{"compound": "monoclinic MgZn2O3", "space_group": "Cm, no. 8", "system": "+0.8% equibiaxial strain in (001)", "method": "PET-OMat-S (machine-learned potential)", "strain energy per atom [meV atom⁻¹]": 1.046, "avg. in-plane stress (+ = tension) [GPa]": 1.649}
{"compound": "delafossite ScCuO2", "space_group": "R-3m, no. 166", "system": "[11-20], [1-100] shear strain component = +2.25%", "method": "DFT-PBEsol", "remark": "doubtful", "directionally averaged hole effective mass (harmonic mean) [m0]": 0.885}
{"compound": "hexagonal HgGeNP", "space_group": "P-6m2, no. 187", "system": "with the lattice vectors of HgSiNP", "method": "DFT (LDA)", "D(E) averaged from about 0.2 eV below to about 0.2 eV above EF [states/eV per atom]": 0.932}
{"compound": "tetragonal HfCo4Al8", "space_group": "I4/mmm, no. 139", "system": "+4.5% (110) biaxial strain, out-of-plane dimension fixed", "method": "DFT-PBEsol", "mean nearest-neighbour (NN) spacing [Å]": 2.549, "minimum first-shell distance around Hf [Å]": 2.839, "maximum distance from Hf to its first-shell neighbors [Å]": 3.349}
{"compound": "monoclinic Mg2LaTaO6", "space_group": "C2/m, no. 12", "method": "SevenNet-0 (machine-learned potential)", "volume per atom [Å³ per atom]": 13.7}
{"compound": "tetragonal GeSn5O6", "space_group": "P4mm, no. 99", "method": "HSE03", "calculated minimum direct energy gap [eV]": 1.812}
{"compound": "h-BN", "space_group": "P63/mmc", "method": "rev-vdW-DF2", "lattice parameter a [Å]": 2.510, "unit cell dimension c [Å]": 6.548, "density [g/cc]": 2.307, "mean nearest-neighbour (NN) spacing [Å]": 1.449, "minimum first-shell distance around N [Å]": 1.449, "maximum distance from N to its first-shell neighbors [Å]": 1.449, "experiment": "a = 2.51, c = 6.69 Å (hexagonal, graphite type, 298 K), density 2.25 g/cm³ (graphite-like, crystal specific gravity)"}
{"compound": "tetragonal silver metaniobate (AgNbO3)", "space_group": "P4/mbm, no. 127", "system": "+2% equibiaxial strain in (001)", "method": "HSE06@PBE", "calculated minimum direct energy gap [eV]": 2.913, "experiment": "unstrained AgNbO3 (Pbcm): band gap 2.8 eV (polycrystal, UV-vis absorption)"}
{"compound": "tetragonal LaYGa2O6", "space_group": "P4/mmm, no. 123", "method": "MACE-MPA-0 (machine-learned potential)", "frequency of the lowest Γ-point optical mode (negative values denote imaginary frequencies) [1/cm]": -235.7}
{"compound": "orthorhombic LiCaCu4", "space_group": "Cmmm, no. 65", "method": "DFT-PBE", "volume per atom [Å³ per atom]": 16.2}
{"compound": "tetragonal BaAl2HfO6", "space_group": "I-42m, no. 121", "method": "HSE06@PBE", "calculated minimum direct energy gap [eV]": 5.145}
{"compound": "rhombohedral ordered In1.5Ga0.5S3", "space_group": "R3, no. 146", "system": "uniaxial [11-20] strain of +1.5%", "method": "HSE06@PBE", "remark": "doubtful: the step to a band edge, which was taken from another method's bands, may not hold here", "calculated energy band gap [eV]": 0.96}
{"compound": "Cs2FCl", "space_group": "R-3m", "system": "+1.2% biaxial strain in the (0001) plane", "method": "PBE+D3", "strain energy per atom [meV atom⁻¹]": 0.655, "avg. in-plane stress (+ = tension) [GPa]": 0.240}
{"compound": "orthorhombic ordered NiGe0.5Si0.5", "space_group": "Pmc21, no. 26", "system": "uniaxial [010] strain of -1.5%", "method": "LDA (VWN)", "D(E) averaged from about 0.2 eV below to about 0.2 eV above EF [states/eV per atom]": 0.260}
{"compound": "rutile MgF2", "space_group": "P42/mnm", "system": "-3.6% biaxial strain in the (001) plane, other dimensions held", "method": "PBE+D3", "strain energy per atom [meV atom⁻¹]": 21.11, "avg. in-plane stress (+ = tension) [GPa]": -8.869}
{"compound": "pyrite-type ruthenium(IV) sulfide", "system": "uniaxial [111] strain of -3%", "method": "HSE06@PBE", "calculated minimum direct energy gap [eV]": 2.003, "experiment": "unstrained RuS2 (Pa-3): smallest direct gap 1.85 eV"}
{"compound": "HgZn3SeSTe2", "space_group": "Cm", "method": "r²SCAN+SOC", "volume per atom [Å³ per atom]": 26.2}
{"compound": "bismuth trisulfide (Bi2S3)", "system": "sheet, uniaxial strain of +1.5% parallel to the shortest primitive vector", "method": "DFT-PBE", "valence band maximum below the vacuum level [eV]": 6.47}
{"compound": "cubic lead dichloride (PbCl2)", "space_group": "Fm-3m, no. 225", "system": "uniaxial [110] strain of +3%", "method": "DFT-PBE", "volume per atom [Å³ per atom]": 29.5, "experiment": "unstrained PbCl2 (Pnma): volume 25.91 Å³/atom (diffraction)"}
{"compound": "tetragonal LaPbAlTiO6", "space_group": "P42/mmc, no. 131", "system": "-3% (001) biaxial strain, out-of-plane dimension fixed", "method": "DFT-PBEsol", "directionally averaged hole effective mass (harmonic mean) [m0]": 0.716, "strain energy per atom [meV atom⁻¹]": 33.57, "avg. in-plane stress (+ = tension) [GPa]": -16.55}
{"compound": "trigonal SnSi2CGe2", "space_group": "P3m1, no. 156", "method": "DFT (LDA)", "remark": "without LO-TO splitting", "highest phonon wavenumber at q = 0 (without LO–TO splitting) [1/cm]": 738}
{"compound": "Ta5N6", "space_group": "P63/mcm", "system": "+1.6% uniaxial strain along [11-20]", "method": "DFT-PBE", "remark": "doubtful", "D(E) averaged from about 0.4 eV below to about 0.4 eV above EF [states/eV per atom]": 0.282}
{"compound": "tetragonal ordered Sc0.25In0.5Al0.25N", "space_group": "P-42m, no. 111", "system": "with the lattice vectors of ScGa2AlN4", "method": "DFT-PBE", "remark": "without LO-TO splitting", "highest phonon wavenumber at q = 0 (without LO–TO splitting) [1/cm]": 758}
{"compound": "beta-tritin tetranitride", "space_group": "P63/m, no. 176", "system": "uniaxial [11-20] strain of -1.5%", "method": "DFT-PBE", "unit cell dimension c [Å]": 3.476, "density [g/cc]": 5.721, "mean nearest-neighbour (NN) spacing [Å]": 2.050, "minimum first-shell distance around N [Å]": 2.045, "maximum distance from N to its first-shell neighbors [Å]": 2.079, "average transverse strain [%]": 0.537, "experiment": "unstrained Sn3N4 (γ, spinel, Fd-3m): density 7.42 g/cm³"}